Simulation summary

r2SCAN run on YLuTa2N4O2 (Fmm2, orthorhombic) finished: calculated minimum vertical band gap = 1.417 eV
PBEsol run on Pt2Ni2AgRu3 (I4mm, tetragonal), at the lattice parameters of Pt2Ni2CuRu3 finished: average DOS within approximately ±0.2 eV of the Fermi level = 1.406 states/eV per atom
LDA run on wurtzite mercury(II) telluride finished: volume = 33.2 Å³/atom [experiment: HgTe (F-43m): volume = 33.50 Å³/atom (diffraction)]
PBEsol run on Ga2SbP3 (P3m1) finished: average DOS within approximately ±0.4 eV of the Fermi level = 0.252 states/eV per atom
HSE06+D3(BJ) run on C12H8AgN5O3 (C2, monoclinic) (remark: doubtful) finished: electron band mass = 2.38 mₑ
vdW-DF3-opt2 run on α-molybdenum(IV) telluride, ε_biax = +1.5% in the (11-20) plane, all other strains zero finished: directional harmonic mean hole mass ⟨1/m_h*⟩⁻¹ = 1.355 mₑ
HSE03 run on NbW2Pt2Al4 (C222), at 4 GPa finished: volume = 15.2 Å³/atom
HSEsol run on C8H9NSe (P-1, triclinic), +0.75% (001) biaxial strain (remark: doubtful) finished: directional harmonic mean hole mass ⟨1/m_h*⟩⁻¹ = 1.450 mₑ